DD-r²SCANH gives a neutral O vacancy (site 4 of 4) in SnZnO3 (Pnc2) (cell size N_atoms = 40) a calculated maximum bandgap in the neighbourhood of the Fermi energy of 3.111 eV and a calculated highest occupied to lowest unoccupied eigenvalue gap of 3.111 eV. Experimentally, undoped SnZnO3 (R-3) has a band gap of 3.7 eV (powder, optical absorption).
r²SCAN+SOC gives W substituting for Pt (site 1 of 2) in AlPt3 (I4/mcm) (x_W = 4.17%) (remark: doubtful: this method may have relaxed the cell to another structure than the given one) a mean density of states in a window of roughly ±0.4 eV centred on EF of 0.498 states/eV per atom.
AM05 gives GeO2 (C2/m) a calculated lowest direct bandgap of 2.238 eV. When GeO2 (rutile, P42/mnm) is measured, the band gap is 4.6 eV.
r2SCAN meta-GGA gives Zn substituting for Ag in AgCr2S4 (I4_1/amd) (substitution level 1/4) a ΔE_sub of -1.85 eV.
GGA-PBEsol gives RuIrSr4O8 (Cmmm) (remark: doubtful) a cell volume per atom of 13.5 Å3/atom.
HSE06 hybrid DFT gives Pb substituting for Au in ScAuSnS2Se (Cmcm) (1 in 6) a calculated highest occupied to lowest unoccupied eigenvalue gap of 0.000 eV.
rVV10 gives AlInSe3 (R3m) a B0 of 36 GPa.
WC gives the (11-20) surface of MgSc2Pd4Sn (R-3m) (6.8 Å film) a work function of 3.80 eV.
SevenNet-0 (machine-learned potential) predicts that Zn20Fe2Zr (Fd-3m) has an isotropic shear modulus μ (Hill approximation) of 26.02 GPa, a VRH Young's modulus of 71.78 GPa, a C11 of 126.5 GPa, a C12 of 85.42 GPa, a C44 of 30.49 GPa and a νH of 0.379.
HSE06 hybrid DFT gives Ni2AgCuIn8 (P422) (remark: doubtful: it includes the strain energy of another functional's geometry) a heat of formation of -0.11 eV per atom.
optPBE-vdW gives 1T-TiS2 a mean density of states in a window of roughly ±0.4 eV centred on EF of 0.230 states/eV per atom.
r2SCAN meta-GGA gives the (101) face of FeNaP (P4/nmm) (9.8 Å thick) a mean density of states in a window of roughly ±0.2 eV centred on EF of 0.415 states/eV per atom, a spin polarization near EF of 49.58 % and a maximum spin magnetic moment on a single atom of 2.388 μ_B.
PET-OMat-S (machine-learned potential) gives the (101) surface of Pt4Pd5Ge4 (I4/m) (3.7 Å film) a γ_surf of 1.16 J/m².
r2SCAN meta-GGA gives Hf substituting for Ca (next to 6 As and 6 Cu) in Ca3Cu2Ni2As4 (P-3m1) (1 in 9) a lattice parameter a of 4.028 Å, a unit-cell parameter c of 14.51 Å, an average bond length at the dopant site (12 nearest neighbors) of 2.990 Å and a relative change in mean atomic volume of -2.413 %.
GGA-PBEsol gives Al6Pt2Fe3Mn (I4mm) a magnetic moment per atom of 0.20 μ_B/atom.
GGA-PBEsol predicts that the (110) face of RhCr (P4/mmm) (9.2 Å thick) (remark: doubtful) has a magnetic moment per atom of 0.28 μ_B/atom.